## yttrium scandium nitride YScN2 [Pmm2, No. 25]
HSE06 hybrid DFT results
computed width of the largest electronic gap close to EF: 1.067 eV
computed HOMO-LUMO gap: 1.067 eV

## barium calcium aluminum phosphide Ba2CaAl2P4 [C2/m, No. 12], Sr-for-Ba substitution, 12.5% Sr-doped
r2SCAN+D4 results
computed width of the largest electronic gap close to EF: 0.709 eV
computed HOMO-LUMO gap: 0.709 eV

## Cd2SnO4 [Pbam], Al substituting for Sn, 1 in 4
HSE06 hybrid DFT results
computed width of the largest electronic gap close to EF: 1.554 eV
computed HOMO-LUMO gap: 0.342 eV
total magnetic moment per cell: 1 Bohr magnetons
largest on-site spin moment: 0.253 Bohr magnetons

## calcium manganese iodide Ca2MnI6, Co-for-Mn substitution in a sheet, 1/4 substitution
HSE06 hybrid DFT results
computed width of the largest electronic gap close to EF: 3.214 eV
computed HOMO-LUMO gap: 3.214 eV
total magnetic moment per cell: 18 Bohr magnetons
largest on-site spin moment: 4.725 Bohr magnetons

## magnesium orthosilicate [Cmc2_1, No. 36], Cr-for-Si substitution, 1/6 substitution
HSE06 hybrid DFT results
computed width of the largest electronic gap close to EF: 2.716 eV
computed HOMO-LUMO gap: 2.716 eV
total magnetic moment per cell: 2 Bohr magnetons
experiment: undoped Mg2SiO4 (forsterite, Pnma): band gap 8.7 eV (300 K, normal-incidence specular reflectance)

## Ag2SnSeTe2 [Cm, No. 8]
HISS results
computed width of the largest electronic gap close to EF: 0.791 eV
computed HOMO-LUMO gap: 0.791 eV

## Sn2Ge5Se3Te4 [P1, No. 1], neutral Te-on-Sn antisite defect (next to 1 Se and 5 Te), cell size N_atoms = 28
PBE0 results
computed width of the largest electronic gap close to EF: 0.504 eV
computed HOMO-LUMO gap: 0.504 eV

## scheelite zirconium germanate, Mn-for-Ge substitution, 25% Mn-doped
B3PW91 results
computed width of the largest electronic gap close to EF: 3.382 eV
computed HOMO-LUMO gap: 3.382 eV
total magnetic moment per cell: 3 Bohr magnetons
largest on-site spin moment: 2.802 Bohr magnetons

## magnesium zinc sulfide MgZn3S4 [Cm, No. 8], Hg-for-Zn substitution (site 1 of 3), 1/12 substitution
HSE06 hybrid DFT results
computed width of the largest electronic gap close to EF: 3.136 eV
computed HOMO-LUMO gap: 3.136 eV
experiment: Zn0.75Mg0.25S (alloy, P63mc): band gap 3.95 eV (film, 300 K, optical transmission)

## In4Al4As3Sb5 [Cm, No. 8], neutral vacancy on the Al sublattice (next to 2 As and 2 Sb), cell size N_atoms = 32
HSE06 hybrid DFT results
computed width of the largest electronic gap close to EF: 0.700 eV
computed HOMO-LUMO gap: 0.000 eV

## MgCdSeTe [R3m, No. 160], Hg-for-Cd substitution, 1/16 substitution
CAM-B3LYP results
computed width of the largest electronic gap close to EF: 4.197 eV
computed HOMO-LUMO gap: 4.197 eV

## Na3InCl6 [R-3], Se substituting for Cl, 1 in 18
HSE06 hybrid DFT results
computed width of the largest electronic gap close to EF: 1.864 eV
computed HOMO-LUMO gap: 1.838 eV
total magnetic moment per cell: 1 Bohr magnetons
largest on-site spin moment: 0.547 Bohr magnetons

## cadmium silicon phosphide chalcopyrite, Pb-for-Si substitution, 1/8 substitution
vdW-DF3-opt1 results
computed width of the largest electronic gap close to EF: 1.224 eV
computed HOMO-LUMO gap: 1.224 eV
experiment: undoped CdSiP2 (I-42d): band gap 2.2 eV

## yttrium indium oxide [Pnma, No. 62], Ti-for-In substitution, 1/8 substitution
DD-PBE0 results
computed width of the largest electronic gap close to EF: 2.800 eV
computed HOMO-LUMO gap: 2.370 eV
total magnetic moment per cell: 1 Bohr magnetons
largest on-site spin moment: 0.742 Bohr magnetons
experiment: undoped YInO3 (P63cm): band gap 3.8 eV (powder, diffuse reflectance edge)

## yttrium scandium aluminum garnet [Ia-3d, No. 230], neutral Sc-on-Y antisite defect, cell size N_atoms = 80
HSE06 hybrid DFT results
computed width of the largest electronic gap close to EF: 5.956 eV
computed HOMO-LUMO gap: 5.956 eV
experiment: undoped Y3Sc2Al3O12 (garnet, Ia-3d): band gap 6.0 eV (298 K)

## chalcopyrite silver aluminum sulfide, neutral vacancy on the Ag sublattice, cell size N_atoms = 40
TM results
computed width of the largest electronic gap close to EF: 2.255 eV
computed HOMO-LUMO gap: 0.000 eV
experiment: undoped AgAlS2 (I-42d): band gap 3.13 eV (single crystal, room-temperature gap)

## CrAsSe [Pca2_1, No. 29]
AM05 results
computed width of the largest electronic gap close to EF: 0.767 eV
computed HOMO-LUMO gap: 0.767 eV

## SnSi6C7 [R3, No. 146], neutral vacancy on the Si sublattice (site 2 of 2), cell size N_atoms = 28
WC results
remark: doubtful
computed width of the largest electronic gap close to EF: 0.503 eV

## strontium cadmium arsenide Sr2CdAs2 [Cmc2_1, No. 36], Te-for-As substitution (6-fold site), 1/12 substitution
PBEsol+D3 results
computed width of the largest electronic gap close to EF: 0.549 eV
computed HOMO-LUMO gap: 0.000 eV

## intermetallic TiAuAl [F-43m, No. 216]
HSE06 hybrid DFT results
computed width of the largest electronic gap close to EF: 1.079 eV
computed HOMO-LUMO gap: 1.079 eV

## Ga4AlP5 [R3m], neutral Xe interstitial, 40-atom cell
mBJ results
computed width of the largest electronic gap close to EF: 0.952 eV
computed HOMO-LUMO gap: 0.952 eV

## Al3BP2As2 [Pmm2, No. 25], neutral P-on-B antisite defect, cell size N_atoms = 72
HSE06 hybrid DFT results
computed width of the largest electronic gap close to EF: 0.354 eV
computed HOMO-LUMO gap: 0.000 eV

## magnesium lead sulfide MgPbS2 [R-3m, No. 166], Ga-for-Pb substitution, 1/16 substitution
vdW-DF-cx results
computed width of the largest electronic gap close to EF: 0.663 eV
computed HOMO-LUMO gap: 0.000 eV

## Zn2Si2As3Sb [C2, No. 5], Bi-for-Sb substitution, 1/4 substitution
evGW0@r2SCAN results
computed width of the largest electronic gap close to EF: 1.139 eV
computed HOMO-LUMO gap: 1.139 eV